O₆PbSrTi₂ (space group P4/mmm, #123), at the lattice parameters of SrCaTi₂O₆ by SevenNet-0 (machine-learned potential) -> modulus of rigidity (Hill average) 97.97 GPa, Hill-averaged Young's modulus 251.5 GPa, elastic stiffness constant C11 332.6 GPa, elastic stiffness constant C12 123.9 GPa, elastic stiffness constant C13 124.7 GPa, elastic stiffness constant C33 330.8 GPa
PbSiCSn (space group R3m) by r2SCAN+rVV10 -> volume 20 Å3/atom
ordered Si₀.₆₂₅Ge₀.₃₇₅ (space group P4̄3m, #215), at 1.5 gigapascals by HSE06 -> theoretical smallest direct gap 1.012 eV
ordered In₀.₅Al₀.₅N (space group P3m1, #156), +1.5% (0001) biaxial strain, out-of-plane dimension fixed by MACE-MPA-0 (machine-learned potential) -> strain energy per atom 5.730 meV per atom, average in-plane stress (tensile positive) 4.427 GPa
CoGe₂Pt₃Si₂ (space group Pm, #6) by PBEsol -> volume 15 Å3/atom
zinc blende germanium carbide, ε_biax = +2% in the (001) plane by GFN1-xTB (tight binding) -> volume 13 Å3/atom
L11 PdPt (space group R3̄m, #166) by PBE -> mass density 16.23 g/cm^3, average nearest-neighbor distance 2.787 Å, cell parameter a 2.787 Å, unit-cell parameter c 13.76 Å, average distance from the Pt site to its 12 nearest neighbors 2.794 Å
Sc2PN (space group P4/mmm) by MACE-MPA-0 (machine-learned potential) -> volume 15 Å3/atom
AlGa₂N₄Y (space group Pm, #6) by PBE (remark: without LO-TO splitting) -> highest optical phonon frequency at Γ 697 cm^-1
CuNb₃ (space group Pm3̄m, #221), at the lattice parameters of Zr₃Cu by MS2 -> theoretical band gap 0.0 eV
HfZrCN (space group R3m), +1.5% biaxial strain in the (0001) plane by SevenNet-l3i5 (machine-learned potential) -> volume 13 Å3/atom
IrRu (space group P4/mmm, #123), ε_biax = +2.25% in the (001) plane by PBE (remark: without LO-TO splitting) -> highest optical phonon frequency at Γ 155 cm^-1
HfB2 (space group P6/mmm), on the lattice of AlB2 by r²SCAN -> compression modulus 463 GPa; vs lab value: unstrained HfB2 (P6/mmm): bulk modulus 222 GPa
InAl2B2N5 (space group R3m) by r2SCANh -> theoretical band gap 2.0 eV
MnTi₃ (space group Cmmm, #65) by r²SCAN -> DOS within ~0.2 eV of E_F 1.365 states/eV per atom, Fermi-surface average of v_F 2.303 10⁵ m/s
O₆Pb₂SnTi (space group Amm2, #38), applied [001]–[010] shear of +4.5% by PBE -> strain energy per atom 4.298 meV per atom, shear component of the stress tensor 2.315 GPa
BaCoSe₄Sn (space group I4̄, #82) by PBE -> theoretical band gap 0.5 eV
CuH2N (space group I-4), at 2 GPa by PBEsol -> theoretical smallest direct gap 0.970 eV
Ge₂Pd₆Si (space group P6̄, #174), ε_biax = -3.6% in the (0001) plane by RPBE -> theoretical band gap 0.0 eV
AlBNP (space group P3m1, #156), +2% (0001) biaxial strain, out-of-plane dimension fixed by PBE -> frequency of the lowest Γ-point optical mode (negative values denote imaginary frequencies) 182.9 cm^-1
AgInP2C2 (space group P-3m1), at 3 GPa by PBE -> DOS within ~0.2 eV of E_F 0.202 states/eV per atom
Be₂BiI (space group P3m1, #156) by PBE+D3(BJ) -> compression modulus 23 GPa
GaLi₃ (space group Fm3̄m, #225) by r²SCAN -> DOS within ~0.2 eV of E_F 0.376 states/eV per atom, Fermi-surface average of v_F 8.550 10⁵ m/s
NaSnP (space group P63mc) by GW (G0W0@PBE) -> theoretical band gap 1.0 eV; vs lab value: optical gap 0.95 eV (from a Tauc plot for an indirect gap, at an unstated temperature, by diffuse reflectance)
SrAl2NbO6 (space group R32) by PBEsol -> volume 10 Å3/atom
MgCoTi2O6 (space group R3) by PBE -> volume 10 Å3/atom
ordered Cd₀.₅Hg₀.₅Se₀.₅Te₀.₅ (space group P3m1, #156) by PBE -> mass density 6.490 g/cm^3, average nearest-neighbor distance 2.742 Å, cell parameter a 4.544 Å, unit-cell parameter c 14.87 Å, average distance from the Hg site to its 4 nearest neighbors 2.794 Å
Pb2CuZnO4 (space group P4/mmm), on the lattice of Pb2CuCdO4 by PBE -> DOS within ~0.2 eV of E_F 0.099 states/eV per atom
NbPtS₄ (space group P2/m, #10) by MACE-MPA-0 (machine-learned potential) (remark: doubtful: it includes the strain energy of another functional's geometry) -> formation energy from the elements -0.5 eV per atom
vacancy-ordered double perovskite Cs2GeCl6 (space group Fm-3m) by PBE -> frequency of the lowest Γ-point optical mode (negative values denote imaginary frequencies) 42.97 cm^-1, average electronic part of the relative permittivity 2.741, orientationally averaged refractive index in the long-wavelength limit 1.655, birefringence (n_e − n_o) 0.000; vs lab value: refractive index 1.68 (I1_1, at 589 nm)
GeTiY (space group P4/nmm, #129), +2.4% (001) biaxial strain, out-of-plane dimension fixed by MACE-MPA-0 (machine-learned potential) -> strain energy per atom 14.60 meV per atom, average in-plane stress (tensile positive) 4.429 GPa
MoO₁₂Re₃ (space group P4/mmm, #123) by vdW-DF-C09 -> DOS within ~0.4 eV of E_F 0.189 states/eV per atom